First-principles data

SiP [C2/m] was studied in GW (G0W0@HSE06), where its theoretical band gap equals 1.80 eV. In the lab, SiP (Cmc21) shows a band gap of 1.71 eV.
La$_3$CuHfS$_7$ [P6$_3$] was studied in PET-OMat-S (machine-learned potential) (remark: doubtful: it relaxed to a cell whose proportions differ from the given one's by over 8%), where its lowest optical phonon at the zone centre (negative if imaginary) equals 32.20 cm⁻¹.
Within DFT-HSE06, Ba2SrZr2SnO9 [P-3m1] is found to have a mean electron mass of 0.74 electron masses.
Within DFT-r2SCAN, Ba2CdO3 [I4/mmm] (on the lattice of Sr2CdO3) is found to have an elastic constant C33 of 281.9 GPa, an elastic constant C44 of 9.85 GPa and a Poisson's ratio (Hill average) of 0.401.
RbLiAg$_2$Se$_2$ [C2/m] was studied in r2SCAN+D3(BJ)-ATM (remark: without LO-TO splitting), where its top optical phonon equals 531 cm⁻¹.
Within DFT-PBEsol, Ni$_6$NAsBi$_2$ [Fm$\bar{3}$m] is found to have a density of states within about 0.2 eV of the Fermi level of 0.457 states/eV per atom.
Within DFT-r2SCAN, In$_2$AlAsSb$_2$ [F222] is found to have a density of states within about 0.2 eV of the Fermi level of 0.386 states/eV per atom.
C$_9$H$_8$BrNO$_2$ [P$\bar{1}$] (under 4 GPa) was studied in r2SCAN+D3(BJ) (remark: doubtful: the cell isn't fully relaxed), where its volume equals 8.6 Å³ per atom. Experimentally, C9H8BrNO2 (P-1) at ambient pressure has a volume of 11.08 Å³/atom (296 K, diffraction).
L12 Fe$_3$Ga (-1% uniaxial strain parallel to [110]) was studied in SCAN, where its net moment equals 1.82 μB per atom.
NaCl-type ScSe was studied in DFT-r2SCAN, where its lattice constant a equals 5.469 Å, its density equals 5.032 g/cm³, its mean distance to the nearest neighbour equals 2.735 Å, its shortest distance from Sc to its first shell of neighbours equals 2.735 Å and its longest distance from Sc to its first shell of neighbours equals 2.735 Å. In experiments on it, a = 5.437 Å (diffraction).
Within PET-OMat-S (machine-learned potential), HfRu6Sn [P4/mmm] is found to have an elastic constant C44 of 91.96 GPa, a Poisson's ratio (Hill average) of 0.362, a longitudinal speed of sound in a polycrystal of 5.041 km/s, a transverse speed of sound in a polycrystal of 2.345 km/s and an elastic Debye temperature of 315.6 K.
AuPSe$_2$ [Pm] (lattice parameters set to AuPS$_2$ values) was studied in rev-vdW-DF2, where its density of states within about 0.2 eV of the Fermi level equals 0.340 states/eV per atom and its mean Fermi velocity equals 3.989 10⁵ m/s.
Within DFT-HSE06, La$_2$PdCu [P4/mmm] (remark: doubtful: it includes the strain energy of another functional's geometry) is found to have an energy of formation of -0.52 eV per atom.
BaSrRu2O6 [Imm2] (+1.5% uniaxial strain along [001]) was studied in DFT-HSE06, where its net moment equals 0.40 μB per atom.
Within r2SCAN+rVV10, C5H12Te4 [I-4] is found to have a volume of 14.5 Å³ per atom.
PtAl$_3$ [P6$_3$/mmc] was studied in TM, where its volume equals 15.6 Å³ per atom.
Rb2AgAuCl5F [Fmm2] (on the lattice of Cs2AgAuCl5F) was studied in ωB97X, where its theoretical band gap equals 6.57 eV.
Cu$_4$ZnHgGe$_2$S$_2$Se$_6$ [Cm] ((001)-plane biaxial strain: +1.5%) was studied in DFT-PBEsol, where its energy relative to the unstrained cell equals 3.330 meV/atom and its mean in-plane stress, positive in tension equals 1.751 GPa.
Within DFT-r2SCAN, CdPt$_2$Al [P4/mmm] (lattice parameters set to MgPt$_2$Al values) is found to have an elastic constant C13 of 197.4 GPa, an elastic constant C33 of 297.2 GPa, an elastic constant C44 of 86.76 GPa, a Poisson's ratio (Hill average) of 0.376, a longitudinal speed of sound in a polycrystal of 4.567 km/s and a transverse speed of sound in a polycrystal of 2.037 km/s.
V$_3$Te$_4$ [R$\bar{3}$] was studied in DFT-r2SCAN, where its lowest optical phonon at the zone centre (negative if imaginary) equals -103.1 cm⁻¹.
TlVF$_8$ [Amm2] (lattice parameters set to TlNbF$_8$ values) was studied in G0W0+BSE, where its median energy of the optical transitions equals 10.01 eV.
Within r2SCAN+rVV10, MoIrCo [P2$_1$/m] is found to have an energy of formation of -0.07 eV per atom.
Si$_3$GeC$_6$ [Cm] was studied in DFT-r2SCAN, where its lattice constant a equals 10.15 Å, its lattice constant b equals 3.014 Å, its lattice constant c equals 7.406 Å, its density equals 3.850 g/cm³, its mean distance to the nearest neighbour equals 1.723 Å and its β of the conventional cell equals 119.3 °.
Fe$_6$InSb [P4/mmm] was studied in DFT-HSE06 (remark: doubtful: it includes the strain energy of another functional's geometry), where its energy of formation equals 0.04 eV per atom.